PBE+D3(BJ) predicts that PtTaS4 [P2/m] (P = 6 GPa) has a V/N of 17 A^3/atom.

PBEsol gives CsMgF3 [Pm-3m] an a of 4.174 Å, a crystallographic density Dx of 4.892 g cm⁻³ and an average nearest-neighbor distance ⟨dNN⟩ of 2.260 Å.

LDA predicts that rock-salt VN [Fm-3m] (lattice fixed to that of VC) has a DOS at EF of 0.870 states/eV per atom and a mean Fermi speed of 4.523 10⁵ m/s.

r2SCAN predicts that CuRh [Cmmm] (P = 3 GPa) has a longest Cu bond length in the first coordination shell of 2.680 Å and a relative volume variation of -1.400 %.

SCAN gives ReWO6 [P4/mmm] a DOS at EF of 0.158 states/eV per atom.

PBE predicts that TiNb2TaC3 [R3m] has an E_f of -0.7 eV atom⁻¹.

PBEsol predicts that Ni2FeMn [Cmmm] ((100) plane strained biaxially by +2.4%) has a V/N of 11 A^3/atom.

Experiment gives ZnS0.2Se0.8 (P63mc) a band gap of 2.84 eV (nanostructure, UV-vis absorption edge). HSE06 predicts that Zn5SSe4 [I-4m2] has a calculated VBM–CBM gap of 2.6 eV.

EAM (force field) predicts that Pd2CoFe [I-4m2] has a Hill shear modulus of 53.57 GPa, an aggregate Young's modulus Y (VRH) of 146.8 GPa, a C11 of 222.7 GPa, a C12 of 176.8 GPa, a C13 of 168.4 GPa and a C33 of 227.8 GPa.

PBE predicts that Pb2ZrHfO6 [P4/mmm] (remark: doubtful) has an electron effective mass m* of 0.28 m_e.

PBEsol predicts that tetragonal CsO2 [I4/mmm] ((001) plane strained biaxially by +2%) has a mean density of states in a window of roughly ±0.2 eV centred on EF of 2.198 states/eV per atom, a mean Fermi speed of 0.998 10⁵ m/s, a strain energy Es of 2.822 meV/atom and a ⟨σ∥⟩ (tension positive) of 0.960 GPa.

rev-vdW-DF2 gives Ge2SSe [Pmn21] ((010) plane strained biaxially by -0.5%) a directionally averaged hole effective mass (harmonic mean) of 0.281 m_e.